| Formula | Space group | Case | Functional | Remark | Result | lab value |
|---|---|---|---|---|---|---|
| LaCu4AsP2 | P4/nmm | neutral As vacancy, 32-atom cell, from the pure elements | r²SCAN | - | formation energy 2.11 eV | - |
| zirconium selenide (ZrSe2) | P6_3mc | 2D sheet, 2 ML | LDA | doubtful | EA 5.53 eV | ZrSe2 (P-3m1): electron affinity 5.02 eV ((001) face, photoemission threshold minus known band gap) |
| BaCo2Ga5 | Immm | (100) surface, 8.1 Å film | MACE-MPA-0 (machine-learned potential) | - | surface energy γ 0.90 J/m^2 | - |
| potassium cadmium nitride (K2CdN12) | C2/m | neutral missing N atom (site 5 of 6), 45-site supercell | GGA-PBEsol | - | total magnetic moment per cell 1 Bohr magnetons; highest spin moment of any atom 0.159 Bohr magnetons | - |